* AgNi2Al in F-43m, at 12 GPa: GGA-PBEsol V/N 11.9 Å^3/atom
* Co6 Nb1 Ta1 in P-6m2, (0001) plane strained biaxially by +1.2%: PET-MAD-S 1.6 (machine-learned potential) strain energy E_s 4.785 meV per atom, mean biaxial stress (tension positive) 5.334 GPa
* Ge2 Ni1 Pt1 in P21/m: GGA-PBEsol lattice constant a 5.440 Å, b-axis lattice constant 3.599 Å, c-axis lattice parameter 6.004 Å, theoretical density 11.27 g cm⁻³, average distance from each atom to its closest neighbor 2.390 Å, interaxial angle β in the conventional cell 90.09 °
* B2 Co1 Fe2 Ni1 in Fmm2: DFT-LDA lattice constant a 4.099 Å, b-axis lattice constant 6.843 Å, c-axis lattice parameter 7.044 Å, theoretical density 8.435 g cm⁻³, average distance from each atom to its closest neighbor 2.082 Å, minimum first-shell coordination distance d_min of Fe 2.116 Å
* Au1 Rb1 Se1 in Cmcm: GW (G0W0 from PBE) calculated E_g 2.87 eV
* 39R-SiC, (11-20) plane strained biaxially by +3%: MACE-MPA-0 (machine-learned potential) V/N 11.1 Å^3/atom; vs experiment: unstrained SiC (P3m1): volume = 10.34 Å³/atom (diffraction)
* Ga3 N4 Sc1 in Pm-3m: GGA-PBE bulk modulus K 195 GPa
* Hf2 N6 Nb1 Ti3 in C2/m, (001) plane strained biaxially by -1%: r²SCAN near-Fermi-level density of states (DOS, window half-width ≈ 0.4 eV) 0.395 states/eV per atom, strain energy E_s 4.432 meV per atom, mean biaxial stress (tension positive) -6.612 GPa